First-principles data

Calculations on hcp Ir (+2% biaxial strain in (0001), no Poisson relaxation) with GFN1-xTB (tight binding) (remark: without LO-TO splitting) yield a highest optical phonon frequency at Γ of 91 cm-1.
Calculations on KNaO (space group F-43m) with PBE (remark: without LO-TO splitting) yield a highest optical phonon frequency at Γ of 236 cm-1.
With PBE, we obtain for GeSi₈C (space group Imm2, orthorhombic) (remark: without LO-TO splitting) a highest optical phonon frequency at Γ of 546 cm-1.
Calculations on NaCaIn3P4 (space group P-43m) with PBE+D4 (remark: doubtful; without LO-TO splitting) yield a highest optical phonon frequency at Γ of 374 cm-1.
With MACE-MPA-0 (machine-learned potential), we obtain for Cs3BrI2 (space group P4/mmm) (+1.5% biaxial strain in the (001) plane) (remark: without LO-TO splitting) a highest optical phonon frequency at Γ of 115 cm-1.
Calculations on Mg₆SSe₄Te (space group P3m1, trigonal) with PET-OMat-S (machine-learned potential) (remark: without LO-TO splitting) yield a highest optical phonon frequency at Γ of 359 cm-1.
With PBE+D3(BJ), we obtain for BiSbSeTe₂ (space group R3m, rhombohedral) (pressurized to 1.5 GPa) (remark: without LO-TO splitting) a highest optical phonon frequency at Γ of 174 cm-1.
Calculations on ordered MgS₀.₅Se₀.₅ (space group P4/mmm, tetragonal) with r²SCAN (remark: without LO-TO splitting) yield a highest optical phonon frequency at Γ of 260 cm-1.
Calculations on Ta₂Si (space group I4/mcm, tetragonal) with LDA (remark: without LO-TO splitting) yield a highest optical phonon frequency at Γ of 441 cm-1.
Calculations on AlB₅N₃P₃ (space group Amm2, orthorhombic) with GFN1-xTB (tight binding) (remark: doubtful: it relaxed to a cell whose proportions differ from the given one's by over 8%; without LO-TO splitting) yield a highest optical phonon frequency at Γ of 1170 cm-1.
Calculations on ordered Hg₀.₅Cd₀.₅Se₀.₅Te₀.₅ (space group Pmm2, orthorhombic) (in the HgZnSeTe lattice) with r²SCAN (remark: without LO-TO splitting) yield a highest optical phonon frequency at Γ of 208 cm-1.
Calculations on AgAl₃ (space group P4/mmm, tetragonal) with PBE (remark: without LO-TO splitting) yield a highest optical phonon frequency at Γ of 281 cm-1.
With SevenNet-l3i5 (machine-learned potential), we obtain for ThB₁₂ (space group Fm-3m, cubic) (pressurized to 5 GPa) (remark: without LO-TO splitting) a highest optical phonon frequency at Γ of 943 cm-1.
With SevenNet-l3i5 (machine-learned potential), we obtain for Ba2ZrNbO6 (space group Fm-3m) (remark: without LO-TO splitting) a highest optical phonon frequency at Γ of 708 cm-1.
With SevenNet-l3i5 (machine-learned potential), we obtain for Ga7N2As5 (space group R3m) (remark: without LO-TO splitting) a highest optical phonon frequency at Γ of 466 cm-1.
With PBE, we obtain for Rb2SnO2 (space group P212121) (-1.5% biaxial strain in the (001) plane, other dimensions held) (remark: without LO-TO splitting) a highest optical phonon frequency at Γ of 572 cm-1.
With GFN1-xTB (tight binding), we obtain for ordered Ga₀.₈Al₀.₂P (space group Cm, monoclinic) (remark: without LO-TO splitting) a highest optical phonon frequency at Γ of 383 cm-1.
Calculations on LiNO₂ (space group Imm2, orthorhombic) with PBEsol+D3 (remark: without LO-TO splitting) yield a highest optical phonon frequency at Γ of 1335 cm-1.
With r²SCAN, we obtain for RbBiF₆ (space group R-3, rhombohedral) (remark: without LO-TO splitting) a highest optical phonon frequency at Γ of 553 cm-1.
With PBE, we obtain for a two-dimensional structure of ZrS₂ (+2% in-plane biaxial strain) (remark: without LO-TO splitting) a highest optical phonon frequency at Γ of 319 cm-1.
Calculations on InAlCO (space group P6₃mc, hexagonal) with r²SCAN (remark: without LO-TO splitting) yield a highest optical phonon frequency at Γ of 817 cm-1.
Calculations on Sb2STe2 (space group R3m) (at 1.5 GPa) with PBE+D3(BJ) (remark: without LO-TO splitting) yield a highest optical phonon frequency at Γ of 214 cm-1.
Calculations on PtS₂ (space group P-3m1, trigonal) (-0.8% equibiaxial strain in (0001)) with PBE+D3(BJ) (remark: without LO-TO splitting) yield a highest optical phonon frequency at Γ of 334 cm-1. When PtS2 (P-3m1) is measured, the highest zone-centre phonon is 343 cm⁻¹ (film, Raman).
With MACE-MPA-0 (machine-learned potential), we obtain for CuAl₅ (space group P-3m1, trigonal) (uniaxial strain ∥ [0001]: -4.5%) (remark: without LO-TO splitting) a highest optical phonon frequency at Γ of 300 cm-1.